Formula & Space group & System & Method & Result & experimental value \\
\hline
HZO & P21, monoclinic & - & MACE-MPA-0 (machine-learned potential) & ΔEf -3.61 eV/atom & - \\
AlNO4 & P3221, trigonal & - & PBE & calculated band-gap energy 5.32 eV & - \\
Na2TaNbO6 & P4/mmm, tetragonal & under biaxial strain of -4.5% in the (001) plane, other dimensions fixed & PBEsol & strain energy Es 95.89 meV/atom; ⟨σ∥⟩ (tension positive) -31.11 GPa & - \\
Ga2Al2AsSb3 & R3m, rhombohedral & under biaxial strain of -0.5% in the (0001) plane & PBEsol & calculated band-gap energy 0.00 eV & - \\
1T-tin diselenide & P-3m1, trigonal & under biaxial strain of +2% in the (0001) plane & GW (G₀W₀@LDA) & calculated band-gap energy 0.42 eV & unstrained SnSe2 (P-3m1): band gap = 1.02 eV \\
Si7C9 & Pmm2, orthorhombic & at 1 GPa & r2SCAN & average DOS within approximately ±0.4 eV of the Fermi level 0.050 states/eV per atom & - \\
MgS & F-43m & - & AM05 & energy difference ΔE vs. the rock salt (B1) structure 58.53 meV/atom & - \\
GaAlSb2 & Cm, monoclinic & - & PET-MAD-S 1.6 (machine-learned potential) & ΘD (elastic) 264.3 K & - \\
VPtTe4 & P2/m, monoclinic & at 8 GPa & PBEsol & average DOS within approximately ±0.2 eV of the Fermi level 0.543 states/eV per atom; DOS spin polarization near EF 37.57 %; maximum spin magnetic moment on a single atom 1.400 μB & - \\
Hg4ZnTe5 & I-4m2, tetragonal & - & PET-OMAD-S (machine-learned potential) & C44 20.08 GPa & - \\
Li2CoCl4 & Cmmm, orthorhombic & +0.5% [010] uniaxial strain & SevenNet-l3i5 (machine-learned potential) & volume per atom 19.4 A^3/atom & - \\
orthorhombic tridymite (silica) & C2221, orthorhombic & +1.5% [100] uniaxial strain & non-SCC DFTB (tight binding) & volume per atom 14.2 A^3/atom & unstrained SiO2 (C2221): volume = 15.08 Å³/atom (diffraction) \\
iridium oxide & Pa-3, cubic & - & PBEsol & S-wave velocity of the polycrystalline material 3.443 km/s; ΘD (elastic) 538.9 K & - \\
CdZn3O4 & R3m, rhombohedral & under biaxial strain of -1.5% in the (0001) plane & PBEsol & volume per atom 12.6 A^3/atom & - \\
YNi9Cd2 & P63/mmc, hexagonal & - & PBE & volume per atom 13.6 A^3/atom & - \\
InBSb2 & P-4m2, tetragonal & +3% uniaxial deformation along [001], cell otherwise fixed & PBEsol & calculated band-gap energy 0.00 eV & - \\